Computed values

Formula & Symmetry & Case & Functional & Result & experiment \\
\hline
MgIr2Ga & P4/mmm & -1.5% biaxial strain in the (100) plane & PBEsol & volume 13.7 Å^3/atom & - \\
hcp Ru & P63/mmc & uniaxial [11-20] strain of +3% & EAM (force field) & volume 14.1 Å^3/atom & unstrained Ru (P63/mmc): volume 13.55 Å³/atom (diffraction) \\
MnZn5 & Cmmm & - & PET-OMat-S (machine-learned potential) & E_form -0.02 eV atom⁻¹ & - \\
intermetallic RuTiAl & I4mm & - & PET-OMat-S (machine-learned potential) & ω_max(Γ) of the simulation cell 366.9 cm-1; mixing energy relative to RuAl2 and RuTi2 in the I4/mmm structure -12.75 meV/atom & - \\